DFT-PBE gives RhAgCuAl in F-43m a density of states within about 0.2 eV of the Fermi energy of 0.458 states/eV per atom and a ⟨v_F⟩ of 6.739 10⁵ m/s.
rSCAN predicts that HfTi5N6 in P-6m2 has a density of states within about 0.4 eV of the Fermi energy of 0.340 states/eV per atom.
DFT (r2SCAN) gives In2NiO4 in Fd-3m a density of states within about 0.4 eV of the Fermi energy of 0.456 states/eV per atom, a spin polarization near the Fermi level of -98.94 % and a maximum atom-resolved spin moment of 1.607 μB.
DFT-PBE predicts that Cu2CdMnCl6 in R3 has a calculated E_g of 1.56 eV.
PET-OMat-S (machine-learned potential) gives CoNiAl4 in R-3m a cell volume per atom of 15.2 A^3/atom.
PET-OMAD-S+D3(BJ) (machine-learned potential) gives ZrHfS2Se2 in P-3m1 (+2% biaxial strain in the (0001) plane) (remark: without LO-TO splitting) a maximum zone-center phonon frequency (no LO-TO splitting) of 309 cm-1.
GFN1-xTB (tight binding) predicts that Ga3PAs2 in I-4m2 has a Hill-averaged shear modulus G_H of 31.87 GPa, an isotropic Young's modulus in the Voigt–Reuss–Hill (VRH) scheme of 81.31 GPa, a second-order elastic constant C11 of 108.5 GPa, a second-order elastic constant C12 of 27.84 GPa, a second-order elastic constant C13 of 45.30 GPa and a second-order elastic constant C33 of 90.09 GPa.
DFT-PBE predicts that InAl3As4 in P-43m (-1% uniaxial strain along [110]) has a lowest Γ-point phonon frequency excluding acoustic modes (imaginary reported as negative) of 67.67 cm-1.
DFT-PBEsol gives hexagonal LaCl3 a cell volume per atom of 25.8 A^3/atom.
DFT-PBEsol predicts that a two-dimensional crystal of SnZrSe3Te has a lattice parameter along the a axis of 3.736 Å, a cell parameter along the b axis of 6.832 Å, a mean distance to the closest neighbouring atom of 2.689 Å, a distance between the outermost atomic planes of 3.477 Å, a shortest Sn nearest-neighbour distance of 2.713 Å and a longest Sn–neighbour distance in the first coordination sphere of 2.953 Å.
HSE03 predicts that Sn3Ga3CaSr2H3 in R3 has a calculated E_g of 0.74 eV.
DFT-PBEsol predicts that ZnCu in Pm-3m (on the lattice of AgZn) has a density of states within about 0.2 eV of the Fermi energy of 0.278 states/eV per atom and a ⟨v_F⟩ of 13.11 10⁵ m/s.
DFT (LDA) predicts that TaMoCo6 in P-6m2 has a density of states within about 0.2 eV of the Fermi energy of 0.938 states/eV per atom.
HSE06@PBE gives Li3NO4 in Pnma a calculated E_g of 7.48 eV.
B3LYP predicts that Cd3STe2 in I-4m2 has a calculated E_g^dir of 1.566 eV.
DFT-PBE gives Al3Ta3C5 in P63/mmc (on the lattice of Zr3Al3C5) a density of states within about 0.4 eV of the Fermi energy of 0.299 states/eV per atom.
r²SCAN+D4 gives Al3Te4 in Fd-3m (remark: doubtful: it includes the strain energy of another functional's geometry) a heat of formation of -0.38 eV/atom.
DFT-PBEsol predicts that Al2InAs2Sb in Imm2 has a heat of formation of -0.25 eV/atom.
rev-vdW-DF2 predicts that Ni5Zn2Al3 in P4/mmm has a density of states within about 0.2 eV of the Fermi energy of 0.502 states/eV per atom.
PBE0 predicts that Ga2PAs in P3m1 has a calculated E_g of 2.31 eV. As measured, Ga2PAs (alloy, F-43m) has a band gap of 2.0 eV (300 K).
GLLB-SC gives HfWSi2O8 in Imm2 (+2% biaxial strain in the (001) plane, other dimensions held) a calculated E_g^dir of 1.273 eV.
DFT-PBEsol gives cubic HfPbO3 (at 3 GPa) a hole effective mass m_h* harmonically averaged over directions of 0.447 mₑ.
PET-OMat-S (machine-learned potential) gives In4PAs3 in Amm2 a cell volume per atom of 28.8 A^3/atom.
DFT-PBEsol predicts that Al5BN6 in P3m1 (at 7.5 GPa) has an electron effective mass of 0.38 mₑ.
SevenNet-0 (machine-learned potential) predicts that SrLa2Hf3O9 in P-3m1 has a cell volume per atom of 14.2 A^3/atom.
hybrid DFT (HSE06) gives a two-dimensional crystal of Bi2S3 (-1% biaxial strain in its plane) a conduction band minimum below the vacuum level of 4.13 eV.
r²SCAN+rVV10 gives GeSb2S4 in R3m (at 6 GPa) (remark: without LO-TO splitting) a maximum zone-center phonon frequency (no LO-TO splitting) of 322 cm-1.
DFT (LDA) predicts that cubic SrTiO3 in Pm-3m has an average high-frequency dielectric constant of 6.368. In the lab, SrTiO3 (Pm-3m) shows an electronic permittivity of 5.8 (powder, infrared reflectivity fit).
MACE-MPA-0 (machine-learned potential) predicts that Ba2TiPbO6 in P4mm has a Hill-averaged shear modulus G_H of 60.25 GPa, an isotropic Young's modulus in the Voigt–Reuss–Hill (VRH) scheme of 152.1 GPa, a second-order elastic constant C11 of 228.9 GPa, a second-order elastic constant C12 of 78.04 GPa, a second-order elastic constant C13 of 66.70 GPa and a second-order elastic constant C33 of 124.8 GPa.
DFT-PBE predicts that Sn2PtY in P4/mmm has a lowest Γ-point phonon frequency excluding acoustic modes (imaginary reported as negative) of 32.53 cm-1.
DFT-PBEsol gives Fe5B2P in I4/mcm (+4.5% biaxial strain in the (001) plane, other dimensions held) a magnetic moment of 1.15 μB per atom. In the lab, unstrained Fe5B2P (tetragonal Cr5B3 type, I4/mcm) shows a saturation moment per atom of 1 μB (ceramic, 5 K, SQUID magnetometry).
DFT-PBEsol predicts that FeCo in Pm-3m has a lattice parameter along the a axis of 2.797 Å, a D_calc of 8.708 g/cm³ and a mean distance to the closest neighbouring atom of 2.423 Å. Experimentally, FeCo (Pm-3m) has a = 2.857 Å (diffraction) and a density of 8.23 g/cm³ (wairauite, calculated from X-ray cell).